r2SCAN predicts that BeZn2CdSeTe3 [Pm] (at 2 GPa) has a static dielectric constant of 9.7. r2SCAN gives ordered Mg₀.₈Zn₀.₂S [R3m, No. 160] a static dielectric constant of 6.8. PBEsol gives LaInO₃ [P6₃/mmc, No. 194] (ε_[112̄0] = -1%, uniaxial) a static dielectric constant of 23.0. In experiments on unstrained LaInO3 (orthorhombic perovskite, Pnma), the static permittivity is 23.7 (single crystal). PBEsol predicts that ScGaAlN₃ [I4mm, No. 107] (remark: doubtful) has a static dielectric constant of 63.6. r2SCAN predicts that Ta2O5 [C2/m] (+2% biaxial strain in the (100) plane) has a static dielectric constant of 15.6. In experiments on unstrained Ta2O5 (phase not stated), the static permittivity is 27 (293 K). PBEsol predicts that Zn₂AlBiO₆ [R3, No. 146] (remark: doubtful) has a static dielectric constant of 16.9. r2SCAN gives TiGeSi₂O₈ [Immm, No. 71] (+0.8% biaxial strain parallel to (001)) a static dielectric constant of 20.9. PBEsol predicts that Li₂GeF₆ [P3̄1m, No. 162] has a static dielectric constant of 7.7. r2SCAN predicts that K2AgSb [Cmcm] (-2.25% uniaxial strain along [100], other dimensions held) has a static dielectric constant of 10.5. r2SCAN predicts that ZnAlGaO₄ [Imma, No. 74] has a static dielectric constant of 9.6. PBEsol predicts that Na₂TiF₆ [P6̄2m, No. 189] (remark: doubtful: two programs disagree under PBEsol) has a static dielectric constant of 19.7. r2SCAN predicts that BaCF [C2/m, No. 12] has a static dielectric constant of 8.4. PBEsol predicts that BAl₂P₂As [I4̄m2, No. 119] (remark: doubtful) has a static dielectric constant of 12.3. r2SCAN+D3(BJ) predicts that SrMg7O8 [P3m1] has a static dielectric constant of 6.1. PBEsol predicts that Ag₂CaGeCl₆ [R3, No. 146] has a static dielectric constant of 15.8. r2SCAN+D3(BJ) predicts that In₃GaTeS₃ [Pm, No. 6] has a static dielectric constant of 19.3. r2SCAN predicts that Mg₂Al₃InO₈ [Cm, No. 8] (constrained to the Mg₂Al₃GaO₈ lattice) has a static dielectric constant of 12.6. r2SCAN predicts that CaPb₃Ga₄O₁₀ [P1, No. 1] has a static dielectric constant of 46.7. PBEsol gives KNaS [P4/nmm, No. 129] a static dielectric constant of 6.6. r2SCAN+D3(BJ) gives Cd₂Sc₃InO₈ [R3̄m, No. 166] (-1.2% biaxial strain parallel to (0001)) a static dielectric constant of 13.1. PBEsol gives Rb2HfCl6 [P-3m1] a static dielectric constant of 9.6. PBEsol predicts that ZnSiN2 [I-42d] (+2% biaxial strain in the (110) plane, other dimensions held) has a static dielectric constant of 10.3. PBEsol predicts that K₂MgTe₂ [Ibam, No. 72] (constrained to the K₂CdTe₂ lattice) has a static dielectric constant of 8.8. r2SCAN gives K2Li2SeTe [P4mm] (+2.4% uniaxial strain along [110], other dimensions held) a static dielectric constant of 8.8.